Ba2NiF6 in P-3m1 by WC => formation energy -3.12 eV/atom
tetragonal In2GaP2Sb in I-4m2, No. 119 by DFT (PBEsol) (remark: without LO-TO splitting) => highest zone-center phonon frequency 309 cm-1
monoclinic HfPtSe2Te2 in Cm, No. 8 by r2SCAN+D3(BJ)-ATM => density of states within about 0.2 eV of the Fermi level 0.136 states/eV per atom
melilite-type Be2Nd2SiO7, (100) surface, 3.7 Å thick by DFT (PBEsol) => net magnetic moment 0.50 μB/atom
rhombohedral ordered Ba0.5Sr0.5F in R-3m, No. 166, (11-20) surface, 4.4 Å thick by DFT (r2SCAN) => computed band gap 0.00 eV
Cd5HgS3Se3 in Cm, neutral S interstitial, 36-atom cell, from the pure elements by DFT-LDA (remark: doubtful: it includes the strain energy of another functional's geometry) => formation energy 0.65 eV
monoclinic In4NP2As in Cm, No. 8 by DFT (PBEsol) => formation energy -0.05 eV/atom
ScAu4 in I4/m, (001) surface, 4.0 Å film by hybrid DFT (HSE06) => computed band gap 0.00 eV
rhombohedral Fe6CoGe in R-3m, No. 166, neutral V(Co) center, cell size N_atoms = 32 by PBEsol+DMFT => largest lasting moment of a d shell in the paramagnet 2.256 μB, largest instantaneous moment of a d shell 2.576 μB
hexagonal NaSe in P6_3/mmc, No. 194, (11-20) surface, 7.0 Å thick by hybrid DFT (HSE06) => surface energy 0.35 J/m2
ScHf2Zn9, (100) film, about 8 Å thick (on the ordered crystal's own axes) by vdW-DF3-opt1 => density of states within about 0.2 eV of the Fermi level 0.631 states/eV per atom
monoclinic ordered Mg0.25Zn0.75S in Cm, No. 8, (010) surface, 5.8 Å thick by DFT (r2SCAN) => computed band gap 3.40 eV; vs measured: Mg0.25Zn0.75S (alloy, P63mc): band gap = 3.95 eV (film, 300 K, optical transmission)
tetragonal Co4Pt5Zn in P4/mmm, No. 123, (110) surface, 5.7 Å thick by DFT (r2SCAN) => net magnetic moment 1.03 μB/atom
rhombohedral Cd2Zn5S6Te in R3m, No. 160, neutral V(S) center (site 5 of 6), 42-atom cell, μi = μi(pure element) by hybrid DFT (HSE06) (remark: doubtful: it includes the strain energy of another functional's geometry) => formation energy 3.46 eV
tetragonal Cu2GaAlS4 in I-42m, No. 121, Cl(S) center, 1 out of 16 by TASK (remark: doubtful) => computed widest gap near the Fermi level 0.823 eV
orthorhombic Ta2Pd in Fmmm, No. 69, neutral Ta(Pd) center, cell size N_atoms = 27 by rev-vdW-DF2 => density of states within about 0.4 eV of the Fermi level 0.834 states/eV per atom
antiferrodistortive SrTiO3, Gd(Sr) center, 1 out of 8 by BEEF-vdW => computed widest gap near the Fermi level 2.262 eV, computed gap between filled and empty levels 0.000 eV; vs measured: SrTiO3 (perovskite, I4/mcm): band gap = 3.25 eV (single crystal, 8 K, time-gated photoluminescence)
trigonal Cd5Zn3S3Se5 in P3m1, No. 156, As(S) center (site 1 of 3), 1 out of 9 by DFT (PBEsol) => substitution energy 2.04 eV
rhombohedral Au3AgZn4 in R-3m, No. 166, (11-20) surface, 4.4 Å thick by optPBE-vdW => work function 4.72 eV
tetragonal Mg2ScZn in P4mm, No. 99, (110) surface, 13.3 Å thick by HSEsol (remark: doubtful: it includes the strain energy of another functional's geometry) => surface energy 1.01 J/m2
trigonal V3MnGa2C2 in P3m1, No. 156, neutral v(C) center (next to 6 V), cell size N_atoms = 32 by r2SCAN+rVV10 => density of states within about 0.4 eV of the Fermi level 0.531 states/eV per atom, spin polarisation near the Fermi level -10.00 %, largest spin moment on one atom 2.759 μB
trigonal Ba5Sr2Au2 in P-3m1, No. 164, (11-20) surface, 8.9 Å thick by DFT (PBEsol) => surface energy 0.43 J/m2
orthorhombic CaNiGa4 in Pmma, No. 51, neutral Ca(i) center, 24-atom cell, μi = μi(pure element) by PET-OMat-S (machine-learned potential) => formation energy 2.95 eV
orthorhombic ScMnAlS4 in Imma, No. 74, neutral V(Sc) center, 28-atom cell, μi = μi(pure element) by r2SCAN+rVV10 => formation energy 7.31 eV
CoPt3 in Pmmm by PBEsol+SOC => density of states within about 0.2 eV of the Fermi level 1.234 states/eV per atom, largest spin moment on one atom 1.945 μB, largest orbital moment on one atom, in size 0.063 μB; vs measured: CoPt3 (Pm-3m): ordered moment = 1.64 μB (for Co, polarized neutron diffraction)
MgPb2Se3 in P-3m1, S substituting for Se (site 3 of 4), 1 in 18 by SOGGA (remark: doubtful: it includes the strain energy of another functional's geometry) => substitution energy -0.05 eV
rhombohedral Y8GaGe3Te4 in R-3m, No. 166 by vdW-DF3-opt2 => density of states within about 0.4 eV of the Fermi level 0.452 states/eV per atom
Sc2O2ClBr, 2D slab by hybrid DFT (HSE06) => lattice constant a 3.509 Å, lattice constant b 3.950 Å, height between the outermost atoms 5.648 Å
monoclinic Ga5AlNP5 in Pm, No. 6, neutral V(P) center (site 5 of 5), 24-atom cell, μi = μi(pure element) by PBEsol+D3 (remark: doubtful: it includes the strain energy of another functional's geometry) => formation energy 3.09 eV
tetragonal ScNi2Au in P4/mmm, No. 123, neutral Sc(Ni) center, 32-atom cell, μi = μi(pure element) by DFT (r2SCAN) => formation energy 1.06 eV
trigonal MgTlO6I in P312, No. 149, (11-20) surface, 7.8 Å thick by DFT (r2SCAN) => ionization energy 7.59 eV
triclinic Cd5Hg2ZnS8 in P1, No. 1, neutral Hg(Cd) center (site 4 of 5), 32-atom cell, μi = μi(pure element) by GAM (remark: doubtful: it includes the strain energy of another functional's geometry) => formation energy 1.25 eV